Computed values

TaNb2C3 [Immm] was studied in DFT (r2SCAN), where its cell volume per atom equals 11.2 A^3/atom.

monoclinic ordered Ga₀.₅Al₁.₅O₃ [Cm, no. 8] (ε_[100] = -1%, uniaxial) was studied in PET-MAD-S 1.6+D3(BJ) (machine-learned potential), where its cell volume per atom equals 9.6 A^3/atom.

tetragonal CrN (chromium mononitride) [I4/mmm, no. 139] ((100) plane strained biaxially by -2.4%) was studied in DFT (PBEsol), where its cell volume per atom equals 8.2 A^3/atom. Measurements on unstrained CrN (Fm-3m) find a volume of 8.92 Å³/atom (diffraction).

BaSrZr2O6 [Pmm2] was studied in DFT (PBEsol), where its cell volume per atom equals 14.4 A^3/atom.

Within DFT (PBEsol), CaCo2O4 [Pnma] (+1% uniaxial strain along [100]) is found to have a cell volume per atom of 9.2 A^3/atom.

Within PBE+U, orthorhombic Cr₂W₂O₉ [Fddd, no. 70] is found to have a cell volume per atom of 13.7 A^3/atom.

monoclinic PtNi₅ [P2/m, no. 10] was studied in MEAM (force field), where its cell volume per atom equals 11.7 A^3/atom.

orthorhombic BaMgTe₂O₇ [Ama2, no. 40] was studied in DFT (r2SCAN), where its cell volume per atom equals 14.1 A^3/atom. Measurements on BaMgTe2O7 (Ama2) find a volume of 14.04 Å³/atom (296 K, diffraction).

tetragonal Sr₃ZrHf₂O₉ [P4/mmm, no. 123] was studied in DFT (PBEsol), where its cell volume per atom equals 13.9 A^3/atom.

monoclinic PbSnS₂ [Cm, no. 8] ((010) plane strained biaxially by -1.5%) was studied in PET-MAD-S 1.6 (machine-learned potential), where its cell volume per atom equals 25.4 A^3/atom.

Within DFT-LDA, tetragonal ordered Ga₀.₅Al₀.₅Sb [P-4m2, no. 115] is found to have a cell volume per atom of 28.1 A^3/atom.

cubic Ga (elemental gallium) [Fm-3m, no. 225] was studied in AM05, where its cell volume per atom equals 17.6 A^3/atom. Measurements on Ga (Cmcm) find a volume of 18.68 Å³/atom (257 K, diffraction).

Within DFT-LDA, NiAs-type aluminium phosphide [P6₃/mmc, no. 194] is found to have a cell volume per atom of 15.6 A^3/atom.

tetragonal Cd₃F₂Br₄ [I4/mmm, no. 139] ((001) plane strained biaxially by +2.4%) was studied in DFT (r2SCAN), where its cell volume per atom equals 31.4 A^3/atom.

orthorhombic Sc₂InN₃ [Immm, no. 71] (at a pressure of 2 GPa) was studied in DFT (PBE), where its cell volume per atom equals 11.9 A^3/atom.

orthorhombic ordered Nb₀.₅Ta₀.₅TiSi₂ [Pmm2, no. 25] was studied in DFT (r2SCAN), where its cell volume per atom equals 15.1 A^3/atom.

Within DFT (r2SCAN), tetragonal TaAs (tantalum monoarsenide) [I4₁md, no. 109] ((110) plane strained biaxially by +3%) is found to have a cell volume per atom of 18.2 A^3/atom.

orthorhombic ScPb₂TaO₆ [Amm2, no. 38] (ε_[001] = +1%, uniaxial) was studied in r²SCAN+rVV10, where its cell volume per atom equals 13.7 A^3/atom.

monoclinic ordered PtNiGe₀.₅Si₁.₅ [Pm, no. 6] ((010) plane strained biaxially by -1%) was studied in DFT (PBE), where its cell volume per atom equals 14.1 A^3/atom.

NiAs-type PtBi [P63/mmc] was studied in MACE-MPA-0 (machine-learned potential), where its cell volume per atom equals 23.6 A^3/atom. Experiment gives it a volume of 22.13 Å³/atom (diffraction).

Within DFT (PBE), monoclinic NbPdCo₂Si₄ [Pm, no. 6] (at a pressure of 8 GPa) is found to have a cell volume per atom of 12.7 A^3/atom.

orthorhombic silicon(IV) sulfide was studied in r²SCAN+rVV10, where its cell volume per atom equals 24.2 A^3/atom. In experiments on it, the volume is 24.65 Å³/atom (diffraction).

TiVCo2Si2 [Pmn21] was studied in PET-MAD-S 1.6 (machine-learned potential), where its cell volume per atom equals 12.2 A^3/atom.

rhombohedral ordered Ga₀.₅Al₀.₅As₀.₅Sb₀.₅ [R3m, no. 160] was studied in PBE+D3(BJ), where its cell volume per atom equals 26.2 A^3/atom.